Simulation summary

- Ba3SiS [Pm-3m]: SevenNet-0 (machine-learned potential) V/N 40.7 Å3/atom
- GePtS2Se2 [P2/m]: DFT-r2SCAN computed lowest direct bandgap 0.516 eV
- Ge<sub>3</sub>As<sub>4</sub> [P31c]: DFT-PBEsol lowest zone-center optical phonon frequency (negative if imaginary) -53.58 cm^-1
- Sr<sub>2</sub>AgO<sub>4</sub> [I4/mmm]: PET-OMat-S (machine-learned potential) V/N 14.9 Å3/atom
- HfZrTiTe<sub>6</sub> [P3m1], (0001) biaxial strain, ε = +0.75%: PBE+D3(BJ) computed VBM–CBM gap 0.00 eV
- ferroelectric LiNbO3 [R3c]: DFT-PBEsol cell length a 5.133 Å, lattice constant c 13.81 Å, D<sub>calc</sub> 4.673 g/cm3, average nearest-neighbor distance ⟨d<sub>NN</sub>⟩ 1.917 Å, shortest Li–neighbor distance in the first coordination shell 2.051 Å, distance from Li to its farthest first-shell neighbor 2.238 Å; vs lab value: a = 5.15, c = 13.867 Å (298 K), density = 4.64 g/cm³ (trigonal 3m, single crystal)
- Sr<sub>2</sub>NBr [R-3m], fixed Ba<sub>2</sub>NBr cell: HSE06@PBE computed VBM–CBM gap 2.28 eV
- B1 InN: WC (remark: doubtful) N(E) within ~0.2 eV of E<sub>F</sub> 0.012 states/eV per atom
- SiWO<sub>5</sub> [I4mm]: CHGNet 0.3.0 (machine-learned potential) (remark: without LO-TO splitting) maximum zone-center phonon frequency (no LO-TO splitting) 1198 cm^-1
- Si<sub>2</sub>TeS<sub>3</sub> [C2]: MACE-MPA-0 (machine-learned potential) V/N 26.6 Å3/atom
- LaI<sub>2</sub>, 2D sheet, strained +1.6% along both in-plane axes: PBE+D3 work function φ 3.84 eV
- LiAsBr<sub>4</sub> [C2/m]: HSE06@PBE computed lowest direct bandgap 3.019 eV
- FeB [Pnma], (001) biaxial strain, ε = -1%: MACE-MPA-0 (machine-learned potential) energy relative to the unstrained structure 2.422 meV atom⁻¹, direction-averaged in-plane stress σ<sub>ip</sub> (positive for tension) -5.084 GPa
- Ni<sub>3</sub>S<sub>2</sub> [R32], (0001) biaxial strain, ε = +1.5%: DFT-PBE V/N 13.8 Å3/atom; vs lab value: unstrained Ni3S2 (R32): volume = 13.60 Å³/atom (diffraction)
- PbCdSSe [R3m]: DFT-PBEsol cell length a 4.076 Å, lattice constant c 19.92 Å, D<sub>calc</sub> 7.485 g/cm3, average nearest-neighbor distance ⟨d<sub>NN</sub>⟩ 2.815 Å, shortest Se–neighbor distance in the first coordination shell 2.837 Å, distance from Se to its farthest first-shell neighbor 3.008 Å
- InGaO<sub>3</sub> [R3m]: DFT-PBE V/N 12.4 Å3/atom; vs lab value: InGaO3 (P63/mmc): volume = 11.42 Å³/atom (diffraction)